Calculated properties

rigid-ion Morse (force field) predicts that SrCa3O4 [Pm-3m] (+3% biaxial strain in the (001) plane) has a cell volume per atom of 15.2 Å³/atom. WC gives cubic K<sub>2</sub>HgSe [Fm-3m, cubic] a cell volume per atom of 30.2 Å³/atom. HSE06 predicts that rhombohedral cobalt cyanamide [R-3m, rhombohedral] has a cell volume per atom of 8.9 Å³/atom. Measurements on CoCN2 (P63/mmc) find a volume of 10.49 Å³/atom (293 K, diffraction). PET-OMAD-S (machine-learned potential) gives SiC [Pnnm] (at 6 GPa) a cell volume per atom of 10.5 Å³/atom. Measurements on SiC (24-layer polytype, R3m) at ambient pressure find a volume of 10.37 Å³/atom (diffraction). HSE06+D3 gives trigonal elemental sulfur [P3<sub>2</sub>21, trigonal] a cell volume per atom of 26.8 Å³/atom. Experimentally, S (Fddd) has a volume of 25.32 Å³/atom (diffraction). PBEsol predicts that monoclinic nickel diphosphide (ε<sub>biax</sub> = +3% in the (010) plane) has a cell volume per atom of 14.9 Å³/atom. As measured, unstrained NiP2 (C2/c) has a volume of 14.50 Å³/atom (diffraction). PBEsol gives tetragonal ordered Mg<sub>0.5</sub>Zn<sub>0.5</sub>Hf<sub>0.25</sub>Zr<sub>1.75</sub> [I4mm, tetragonal] (+2% [001] uniaxial strain) a cell volume per atom of 21.0 Å³/atom. r²SCAN gives cubic TiRh<sub>7</sub> [Fm-3m, cubic] (ε<sub>biax</sub> = +2% in the (001) plane) a cell volume per atom of 14.1 Å³/atom. PBEsol predicts that tetragonal ScRhAu<sub>2</sub> [P4/mmm, tetragonal] (+1.5% [110] uniaxial strain) has a cell volume per atom of 16.2 Å³/atom. PBEsol predicts that L12 Pt3Ag [Pm-3m] has a cell volume per atom of 15.3 Å³/atom. As measured, it has a volume of 14.83 Å³/atom (diffraction). r²SCAN predicts that hexagonal TaIrGe [P-6m2, hexagonal] has a cell volume per atom of 15.3 Å³/atom. PBEsol gives monoclinic MgZn<sub>2</sub>Se<sub>3</sub> [Cm, monoclinic] a cell volume per atom of 23.6 Å³/atom. HSEsol+SOC gives monoclinic CaN<sub>6</sub> [P2<sub>1</sub>/m, monoclinic] a cell volume per atom of 12.8 Å³/atom. LDA predicts that tetragonal Zn<sub>2</sub>NiCu [P4/mmm, tetragonal] has a cell volume per atom of 11.6 Å³/atom. PET-OMat-S (machine-learned potential) gives orthorhombic ordered In<sub>0.2</sub>Ga<sub>0.6</sub>Al<sub>0.2</sub>N [Imm2, orthorhombic] a cell volume per atom of 12.3 Å³/atom. PBEsol predicts that Y2Ni2Ga [Immm] (-1.5% biaxial strain in the (001) plane) has a cell volume per atom of 17.6 Å³/atom. HSE06 predicts that cubic CdRh<sub>2</sub>Al [Fm-3m, cubic] has a cell volume per atom of 14.7 Å³/atom. PET-OMat-S+D3(BJ) (machine-learned potential) predicts that VSnO4 [Cmmm] has a cell volume per atom of 11.3 Å³/atom. PBEsol gives trigonal ordered In<sub>0.5</sub>Ga<sub>0.5</sub>P [P3m1, trigonal] (1 GPa) a cell volume per atom of 22.4 Å³/atom. SevenNet-l3i5 (machine-learned potential) gives Ti6InSb2 [P-62m] (remark: doubtful: it relaxed to a cell whose proportions differ from the given one's by over 8%) a cell volume per atom of 18.9 Å³/atom. r²SCAN gives cubic Sr<sub>2</sub>AuSb [Fm-3m, cubic] a cell volume per atom of 30.7 Å³/atom. PET-MAD-S 1.6 (machine-learned potential) gives triclinic NaAuCdSiS2Se2 [P1] a cell volume per atom of 24.4 Å³/atom. HISS predicts that orthorhombic Ta<sub>2</sub>PdSi<sub>2</sub> [Immm, orthorhombic] has a cell volume per atom of 14.8 Å³/atom. B3LYP gives rhombohedral RbFeF<sub>6</sub> [R-3m, rhombohedral] a cell volume per atom of 16.6 Å³/atom. HSE06 predicts that orthorhombic Ru<sub>5</sub>Cu<sub>3</sub> [Amm2, orthorhombic] has a cell volume per atom of 13.0 Å³/atom. PBEsol gives trigonal TiCr<sub>2</sub>SiC<sub>4</sub> [P3m1, trigonal] a cell volume per atom of 10.7 Å³/atom. rVV10 gives rhombohedral Ag<sub>2</sub>RuBr<sub>6</sub> [R-3, rhombohedral] a cell volume per atom of 26.7 Å³/atom. SG4 predicts that NiBi2 [C2/m] (at 1 GPa) has a cell volume per atom of 22.5 Å³/atom. PBEsol gives tetragonal thallic phosphate [I-4, tetragonal] a cell volume per atom of 17.2 Å³/atom. In the lab, TlPO4 (Cmcm) shows a volume of 12.73 Å³/atom (diffraction). HSE06 gives BaB2ZrS3O3 [P1] a cell volume per atom of 17.9 Å³/atom. LDA predicts that RbAgPo [P4/nmm] has a cell volume per atom of 32.4 Å³/atom. EAM (force field) predicts that trigonal Pd<sub>3</sub>CuAg<sub>2</sub> [P-3m1, trigonal] has a cell volume per atom of 15.3 Å³/atom.